PBE run on SnPbGe2 (R3m) finished: cell volume per atom = 31.5 Å³/atom
PBE run on ordered Sn0.3Ge0.3Si0.4 (No. 8), neutral missing Ge atom (v_Ge) (next to 1 Ge and 3 Sn), 30 atoms per supercell, pure elements as reference (remark: doubtful) finished: defect formation energy = 1.21 eV
WC run on TaP (No. 187), Mo dopant on a Ta site (Mo_Ta), biaxial ε∥ = -1.2% on (0001), doping level 1/18 finished: DOS near EF (about ±0.4 eV) = 0.180 states/eV per atom
r2SCAN run on Ga3Al3AsP5 (No. 8) finished: average nearest-neighbor distance around As (CN = 4) = 2.437 Å, average nearest-neighbor distance around P (CN = 4) = 2.371 Å
PBE0@PBE run on 3C-AlN(110) surface, film thickness 15.5 Å finished: calculated electronic band gap = 4.80 eV [measured: bulk AlN (zincblende, F-43m): band gap = 5.4 eV (indirect)]
PBE run on In2GaAsSb2 (No. 44) finished: minimum optical phonon frequency ω_min at the Γ point (imaginary modes negative) = 39.10 cm⁻¹
PBEsol run on spinel CdIn2O4 (Fd-3m) finished: cell volume per atom = 14.2 Å³/atom [measured: volume = 13.75 Å³/atom (diffraction)]
PBE run on VS2 (No. 164), 2D slab, 1 layer thick finished: work function Φ = 5.42 eV
rev-vdW-DF2 run on Ge2As2Te5 (No. 164), Br dopant on a Te site (Br_Te) (next to 6 Ge), 1-in-20 replacement finished: energy of substitution = -0.41 eV
PBEsol run on In2GaAlSb4(11-20) surface (No. 156), film thickness 11.2 Å finished: E_vac − E_VBM = 4.76 eV
rev-vdW-DF2 run on orthorhombic GeS, 2D slab, 4 layers thick finished: mean nearest-neighbor separation = 2.443 Å, thickness d from the bottommost to the topmost atom = 18.40 Å, average layer-to-layer distance = 5.260 Å
PBE run on CuAu-type MgIn(110) surface, film thickness 9.3 Å finished: mean nearest-neighbor separation = 3.172 Å, film thickness (nucleus to nucleus) = 7.180 Å, minimum distance between any two atoms = 3.165 Å
PBE run on rock-salt ZrN (Fm-3m), neutral H interstitial, 32-atom cell, Zr-rich (remark: doubtful: it includes the strain energy of another functional's geometry) finished: defect formation energy = 1.57 eV
r2SCAN+rVV10 run on InCu2Sb (P-6m2), (11-20) surface, 8.4 Å film finished: work function Φ = 4.60 eV
PBEsol run on Al3InSb3As (No. 160) finished: cell volume per atom = 28.8 Å³/atom
PBEsol run on Ni3Pd5Ag2Cu2In4 (No. 8) finished: density = 10.54 g cm⁻³, mean nearest-neighbor separation = 2.663 Å, cell length a = 11.01 Å, length of lattice vector b = 8.948 Å, c-axis length = 5.562 Å, interaxial angle β in the conventional cell = 119.8 deg